Computed values

Formula	Symmetry	Case	Functional	Calculated widest gap near the Fermi level [eV]	Calculated gap between filled and empty levels [eV]	Net spin moment of the cell [μB]	Largest spin moment on one atom [μB]	observed
Ag2CdSiS4	Pmn2_1, No. 31	Tl_Cd, 1 in 4	HSE06	1.116	0.582	1	0.208	undoped Ag2CdSiS4 (Pmn21): band gap 2.56 eV (powder, diffuse reflectance)